Computed values

At the DFT-r2SCAN level, a neutral V_Ag center (site 4 of 7) in ordered Ag7Sn0.5Ge0.5 [Amm2, orthorhombic] (32-atom supercell, referenced to the pure elements) shows a formation energy of 0.73 eV.

According to DFT-PBEsol, a neutral H_i center in nickel monoboride [C2/c, monoclinic] (32-atom simulation cell, B-rich chemical potentials) has a formation energy of 1.06 eV.

According to SevenNet-l3i5 (machine-learned potential), C5Hf2NbTa2 [I4/mmm, tetragonal] has a formation energy of -0.78 eV/atom.

At the HISS level, the (110) surface of Ti2TaBi [P4/mmm] (7.4 Å film) shows a work function of 4.34 eV.

At the DFT-r2SCAN level, a (100)-oriented film of Ca4NSb2 (~10 Å thick, indexed on the ordered crystal's axes) shows a density of states within about 0.2 eV of the Fermi level of 0.912 states/eV per atom.

At the HISS+SOC level, the (100) ordered Sn0.5Ge0.5Te surface [Fdd2, orthorhombic] (10.8 Å thick layer) shows an ionization energy of 4.86 eV.

At the WC level, Rh2NiInC [P4/mmm] shows a density of states within about 0.4 eV of the Fermi level of 0.608 states/eV per atom.

At the MS1 level, a 2D sheet of TaTe6Zr2 [C2/m, monoclinic] (number of layers: 1) shows a density of states within about 0.2 eV of the Fermi level of 0.465 states/eV per atom.

At the DFT-HSE06 level, a Zr_Nb center in Mo4Nb [I4/m, tetragonal] (1-in-5 replacement) shows a density of states within about 0.4 eV of the Fermi level of 0.433 states/eV per atom.

At the DFT-HSE06 level, the (100) GeIn4S3 surface [Pmmn, orthorhombic] (13.9 Å thick layer) (remark: doubtful: this k-mesh is coarse for a metal) shows a work function of 3.78 eV.

At the DFT-r2SCAN level, HgPb2S3 [C2/m, monoclinic] shows a formation energy of -0.50 eV/atom.

At the DFT (LDA) level, a Hg_In center (next to 2 Sb and 2 Te) in AgIn3Sb2Te2 [P-4m2, tetragonal] (1-in-12 replacement) (remark: doubtful: it includes the strain energy of another functional's geometry) shows a substitution energy of 0.53 eV.

According to DFT-PBEsol, the (100) surface of Mg2SnSiAs4 [I-4] (12.0 Å film) has an electron affinity of 3.97 eV.

At the AM05 level, the (100) InMg2SnSr surface [I4mm, tetragonal] (9.3 Å thick layer) (remark: doubtful: it includes the strain energy of another functional's geometry) shows a surface energy of 0.86 J/m2.

At the DFT-r2SCAN level, a neutral O_i center in Ge2IrTi6 [P-62m, hexagonal] (27-atom supercell, referenced to the pure elements) shows a formation energy of -3.83 eV.

At the DFT-r2SCAN level, Sr substituting for Lu in M'-LuTaO4 [P2/c] (1 in 4) shows a net spin moment of the cell of 1 μB and a largest spin moment on one atom of 0.093 μB.

Experimentally, Rh3Ta (Pm-3m) has a volume of 14.38 Å³/atom (diffraction). At the DFT-r2SCAN level, L12 Rh3Ta shows a volume of 14.4 Å³/atom.

According to r2SCAN+rVV10, a neutral O interstitial in Ca2AlNbO6 [P21/c] (40-atom cell, from the pure elements) (remark: doubtful: it includes the strain energy of another functional's geometry) has a formation energy of 1.57 eV.

According to DFT-PBEsol, HfMo8Nb2 [C2/m, monoclinic] has a density of states within about 0.4 eV of the Fermi level of 0.590 states/eV per atom, a shear modulus (Hill average) of 99.96 GPa, a Young's modulus (Hill average) of 263.4 GPa, a Poisson's ratio (Hill average) of 0.318, a longitudinal speed of sound in a polycrystal of 5.928 km/s and a transverse speed of sound in a polycrystal of 3.064 km/s.

According to DFT-r2SCAN, In substituting for Ta in 1T-TaS2 [P-3m1] (1 in 9) has a density of states within about 0.4 eV of the Fermi level of 0.429 states/eV per atom.

At the TM level, a Ca_Nb center in 211 MAX phase AlCNb2 (1-in-16 replacement) (remark: doubtful: it includes the strain energy of another functional's geometry) shows a substitution energy of 2.40 eV.

At the SCAN level, BaPb2C2O6F2 [R-3m] (remark: doubtful: it includes the strain energy of another functional's geometry) shows a formation energy of -2.19 eV/atom.

At the DFT-HSE06 level, a neutral V_Cr center (6-fold site) in Cr5CuSe8 [I-4m2, tetragonal] (calculated in a cell of 28 atoms) shows a density of states within about 0.4 eV of the Fermi level of 0.164 states/eV per atom, a spin polarisation near the Fermi level of 82.62 %, a net spin moment of the cell of 24 μB and a largest spin moment on one atom of 3.277 μB.

According to HSE06+D3, Ti2PdS6 [P-1] has a theoretical smallest direct gap of 1.322 eV.

According to optB88-vdW, Pd4MgAl3 [Im-3m] has a density of states within about 0.4 eV of the Fermi level of 0.335 states/eV per atom.

At the DFT-HSE06 level, Ba2HfSe4 [I4/mmm, tetragonal] shows a lattice constant a of 5.166 Å, a lattice constant c of 16.36 Å, a density of 5.847 g/cm³, a mean distance to the nearest neighbour of 2.784 Å and a shortest distance between two atoms of 2.583 Å.

At the r2SCAN+SOC level, H6IrK2Na [Fm-3m, cubic] shows a mean electron effective mass of 0.50 m_e.

According to TM, the (100) Ge5Sn surface [Cmc2_1, orthorhombic] (H-passivated thin film, t = 12.3 Å) has an ionization energy of 4.36 eV.

At the HSE06+D3(BJ) level, SSe11Sn6 [Cm, monoclinic] shows a theoretical band gap of 1.37 eV.

According to PET-OMat-S (machine-learned potential), Ba2CuFe3Ga10 [Cm, monoclinic] has a shear modulus (Hill average) of 32.65 GPa, a Young's modulus (Hill average) of 80.87 GPa, a highest zone-centre vibration of the computed cell of 311.9 cm⁻¹, an energy of mixing from BaFe2Ga5 and BaCu2Ga5 in the Immm structure of 0.780 meV/atom, a Poisson's ratio (Hill average) of 0.239 and a longitudinal speed of sound in a polycrystal of 3.838 km/s.

At the DFT-PBEsol level, the (11-20) CaRhSb2 surface [R3m, rhombohedral] (4.3 Å thick layer) shows a theoretical band gap of 0.00 eV.

According to r2SCAN+rVV10, the (11-20) CoCu5Ni2 surface [R3m, rhombohedral] (3.7 Å thick layer) has a theoretical band gap of 0.00 eV.